DFT results

Task: estimate the r2SCAN result for CdPd2V (space group Cmmm, orthorhombic).
Answer: volume 15.4 Å³ per atom

Task: estimate the PBEsol+D3 result for ordered GaTe0.5Se0.5 (space group R3m, rhombohedral).
Answer: volume 26.9 Å³ per atom

Task: estimate the LC-ωPBE result for Cu2GeSSe2 (space group Cmc21, orthorhombic).
Answer: volume 19.8 Å³ per atom

Task: estimate the PBEsol result for Al2Te3 (space group Imm2, orthorhombic).
Answer: volume 31.3 Å³ per atom

Task: estimate the r2SCAN+rVV10 result for FHg (space group I4/mmm, tetragonal).
Answer: volume 17.8 Å³ per atom
In experiments on it, the volume is 18.25 Å³/atom (diffraction).

Q: What does SevenNet-0+D3(BJ) (machine-learned potential) give for Br4CsH2K (space group I422, tetragonal)?
A: The volume is 31.7 Å³ per atom.

Q: What does PET-MAD-S 1.6 (machine-learned potential) give for BeCdO2 (space group I-42d, tetragonal) (at 6 GPa)?
A: The volume is 10.0 Å³ per atom.

Q: What does vdW-DF3-opt1 give for KNaZnO2 (space group C2/c)?
A: The volume is 14.9 Å³ per atom.
Experimentally, KNaZnO2 (P21/c) has a volume of 15.13 Å³/atom (diffraction).

Q: What does HSE06 give for BaBrHO (space group P63mc, hexagonal)?
A: The volume is 24.0 Å³ per atom.

Q: What does SCAN give for Mo4ScZr (space group F-43m, cubic)?
A: The volume is 18.0 Å³ per atom.

Q: What does r2SCAN+rVV10 give for AlCuSr2 (space group R3m, rhombohedral)?
A: The volume is 34.0 Å³ per atom.

Q: What does LDA give for Al3Bi4GaO12 (space group P-1, triclinic)?
A: The volume is 10.7 Å³ per atom.